| Compound | Symmetry | Case | observed | Theory | Remark | Result |
|---|---|---|---|---|---|---|
| MgV2B6 | P6/mmm | - | - | TPSS | - | V/N 8.2 Å3/atom |
| Hf2CSe | No. 194 | +1.6% isotropic strain within the (0001) plane | - | DFT-LDA | - | DOS within ~0.2 eV of E_F 0.181 states/eV per atom |
| C15 EuRh2 | - | - | - | PBEsol+SOC | - | net magnetization 2.09 μB per atom |
| magnesium cadmium mercury sulfide (MgCdHg2S4) | No. 99 | - | - | PET-MAD-S 1.6 (machine-learned potential) | - | single-crystal elastic constant C44 26.88 GPa; ν_H 0.316; longitudinal wave velocity of the polycrystalline aggregate 4.026 km/s; isotropic aggregate V_S 2.089 km/s; θ_D^el 255.1 K |
| C2N2Se | No. 64 | under 4 GPa | - | r²SCAN+D3(BJ) | - | maximum first-shell bond length around selenium 1.845 Å; volume strain ε_V -19.03 % |
| Mo4SSe3Te4 | Cm | - | - | DFT-LDA | - | effective mass of electrons 0.56 m0 |
| MnRhAs | P-62m | spins parallel | MnRhAs (P-62m): ordered moment = 3.55 μB (for Mn, roughly, at 6 K, by neutron diffraction) | DFT-LDA | - | DOS within ~0.2 eV of E_F 0.506 states/eV per atom; spin polarization ratio near the Fermi energy -67.86 %; maximum local spin moment 3.166 Bohr magnetons |
| C10H6Cl2AuI4N2 | No. 2 | -3% isotropic strain within the (001) plane | - | HSE06+D3(BJ) | - | DOS within ~0.4 eV of E_F 0.112 states/eV per atom; E_strained − E_unstrained 1.535 meV per atom; ⟨σ_∥⟩ (tension positive) -0.486 GPa |
| V3Ru2 | C2/c | on the lattice of V3Co2 | - | HSE06 hybrid DFT | - | calculated bandgap energy 0.00 eV |
| Mg2In2Se3Te2 | No. 164 | with the lattice vectors of Mg2In2S3Te2 | - | r2SCAN meta-GGA | - | calculated min. direct gap 1.884 eV |
| niobium mercury aluminum carbide (Nb4HgAlC2) | No. 187 | - | - | PET-OMat-S (machine-learned potential) | - | V/N 15.5 Å3/atom |
| magnesium nickel silicide (Mg2Ni2Si3) | No. 12 | - | - | SCAN | - | DOS within ~0.2 eV of E_F 0.282 states/eV per atom |
| GaBi | I4/m | at 4 GPa | - | DFT (PBEsol) | - | V/N 23.7 Å3/atom |
| Pb2CdSnTe4 | R3m | - | - | r2SCAN meta-GGA | - | V/N 32.5 Å3/atom |
| Sc4RhAg3 intermetallic | No. 123 | - | - | DFT (PBEsol) | - | frequency of the lowest Γ-point optical mode (negative values denote imaginary frequencies) 59.79 cm^-1 |
| MgTaCu4 intermetallic | No. 216 | +0.75% isotropic strain within the (001) plane | - | DFT (PBEsol) | - | V/N 13.6 Å3/atom |
| tungsten molybdenum selenide (W2MoSe6) | No. 187 | under 1.5 GPa | - | HSE06+D3 | - | calculated bandgap energy 1.43 eV |
| TiReCo4 intermetallic | No. 216 | with the lattice vectors of TiMnCo4 | - | r2SCAN meta-GGA | - | DOS within ~0.2 eV of E_F 1.005 states/eV per atom; spin polarization ratio near the Fermi energy -27.08 %; maximum local spin moment 1.741 Bohr magnetons |
| barium silver hafnium sulfide (Ba2Ag2HfS5) | No. 12 | - | - | HSE06 hybrid DFT | - | V/N 24.2 Å3/atom |
| Zn4S2SeTe | Pm | -0.8% biaxial strain in the (001) plane | - | PET-OMAD-S (machine-learned potential) | - | E_strained − E_unstrained 1.053 meV per atom; ⟨σ_∥⟩ (tension positive) -0.959 GPa |
| cadmium tin sulfide (CdSnS2) | No. 47 | - | - | DFT (PBEsol) | - | V/N 21.7 Å3/atom |
| FeGa2Al6 intermetallic | No. 189 | - | - | DFT (PBEsol) | - | DOS within ~0.2 eV of E_F 0.294 states/eV per atom; spin polarization ratio near the Fermi energy 8.55 %; polycrystalline shear modulus in the Voigt-Reuss-Hill approximation 47.30 GPa; isotropic Young's modulus in the Voigt–Reuss–Hill (VRH) scheme 120.9 GPa; single-crystal elastic constant C11 176.3 GPa; single-crystal elastic constant C12 62.23 GPa |
| Ru5Ni2Si2Ge2 | No. 156 | - | - | DFT (PBEsol) | - | V/N 13.3 Å3/atom |
| Sc2CoGa intermetallic | No. 123 | - | - | r2SCAN meta-GGA | - | DOS within ~0.2 eV of E_F 0.460 states/eV per atom; mean Fermi speed 4.406 10⁵ m/s; spin polarization ratio near the Fermi energy 15.94 %; polycrystalline shear modulus in the Voigt-Reuss-Hill approximation 53.40 GPa; isotropic Young's modulus in the Voigt–Reuss–Hill (VRH) scheme 134.0 GPa; single-crystal elastic constant C11 142.0 GPa |
| rubidium gallium bismuth hydride (RbGaBiH) | No. 156 | - | - | MACE-MPA-0 (machine-learned potential) | - | V/N 28.3 Å3/atom |
| chromium hafnium fluoride (CrHfF6) | No. 139 | under 9 GPa | - | DFT (PBEsol) | - | volume strain ε_V -9.257 % |
| gallium vanadium oxide (GaVO4) | No. 65 | - | - | LDA (VWN) | - | calculated min. direct gap 0.461 eV |
| Ag2AlGaTe4 | Pc | - | - | PET-OMat-S (machine-learned potential) | - | bulk modulus B 41 GPa |
| lanthanum yttrium lutetium oxide (La3YLu2O9) | No. 156 | -3% isotropic strain within the (10-10) plane | - | SevenNet-0 (machine-learned potential) | - | E_strained − E_unstrained 5.310 meV per atom; ⟨σ_∥⟩ (tension positive) -2.312 GPa |
| SiGe | No. 82 | - | - | PBE0 | - | calculated min. direct gap 2.499 eV |
| zinc cadmium tin oxide (Zn5CdSnO8) | No. 71 | - | - | HSE06 hybrid DFT | - | V/N 11.3 Å3/atom |
| VMnNi2 intermetallic | No. 139 | - | - | r2SCAN meta-GGA | doubtful | net magnetization 0.61 μB per atom |